crystal, symmetry, case, theory, remark, result, measured
TiCu, P4/nmm, "neutral Ti-on-Cu antisite (Ti_Cu), biaxial ε∥ = -1.5% on (001), 32 atoms/cell", revPBE, -, electronic density of states near the Fermi level (within about 0.4 eV) 0.728 states/eV per atom, -
TlInSe₂ (thallium indium selenide), I4/mcm, "(101) facet, d_slab = 5.1 Å", r²SCAN+rVV10, doubtful: it includes the strain energy of another functional's geometry, surface energy γ 0.39 J m-2, -
Al2NP, R3m, -, PET-OMat-S (machine-learned potential), -, ΔHf -0.70 eV atom⁻¹, -
Mo₆SnS₈ Chevrel phase, -, "substitutional Br impurity at the S site (Br_S) (3-fold site), on 1 of 16 sublattice sites", DFT (PBEsol), doubtful: it includes the strain energy of another functional's geometry, substitution energy E_sub 0.38 eV, -
GaAlNP, P3m1, "(11-20) surface, 10.6 Å film", DFT-LDA, -, theoretical bandgap 0.33 eV, -
Ga5AlP3As3, P1, "neutral Al-on-P antisite (site 3 of 3), 36-atom cell", DFT (PBEsol), doubtful, total spin moment ms of the cell 0.153 Bohr magnetons; largest local spin magnetic moment μ_spin 0.014 Bohr magnetons, -
CoB (cobalt monoboride), Pnma, -, DFT (PBE), -, volume 7.8 Å³/atom, volume 7.86 Å³/atom (diffraction)
BiSbSeTe₂, C2/m, -, r²SCAN+D4, doubtful: it includes the strain energy of another functional's geometry, ΔHf -0.27 eV atom⁻¹, -
ordered MoS₁.₅Se₀.₅, Cm, "two-dimensional crystal, 1L", DFT-LDA, -, theoretical bandgap 1.61 eV, "MoS1.5Se0.5 (alloy, P63/mmc): optical gap 1.79 eV (1 layer, photoluminescence)"
half-Heusler ScAuSn, -, "neutral Sn-on-Au antisite (Sn_Au), periodic cell with 24 atoms", DFT (PBE), "doubtful: the moment doesn't fit the electron count, so bands are partly filled on this k-mesh", total spin moment ms of the cell 0.777 Bohr magnetons; largest local spin magnetic moment μ_spin 0.054 Bohr magnetons, -
ordered Ge₀.₁₂₅Si₀.₈₇₅, P2₁/m, "substitutional Ga impurity at the Si site (Ga_Si) (site 4 of 7), on 1 of 28 sublattice sites", DFT-LDA, -, substitution energy E_sub 0.62 eV, -
zinc-blende CdS, F-43m, "(110) surface, 8.3 Å film", DFT-LDA, -, valence band maximum below the vacuum level 6.19 eV, "CdS (phase not stated): ionisation energy 6.7 eV (single crystal, (110) face, 1x1 surface)"
HfTi₅N₆, P2/m, "neutral N vacancy (V_N) (site 3 of 4), pure-element reservoirs, 24-atom supercell", MACE-MPA-0 (machine-learned potential), -, E_form 2.70 eV, -
TaNb2Se6, C2/m, "sheet, 1 layer", vdW-DF-cx, -, electronic density of states near the Fermi level (within about 0.2 eV) 0.639 states/eV per atom, -
(100) Te₈Se surface, C2, d_slab = 11.1 Å, DFT (PBEsol), -, theoretical smallest direct gap 0.578 eV, -
TaWMo, Fmm2, "(100) surface, 6.4 Å film", DFT (PBE), -, electron work function 4.00 eV, -